Simulation summary

When CdHgCl2Br2 [P21/m] is calculated with vdW-DF2, the hole effective mass (harmonic mean over directions) is 1.179 m_0.
We ran PET-OMAD-S (machine-learned potential) on NbAs [I4<sub>1</sub>md] and found that its atomic volume is 17 Å³/atom. In experiments on NbAs (I41md), the volume is 17.39 Å³/atom (diffraction).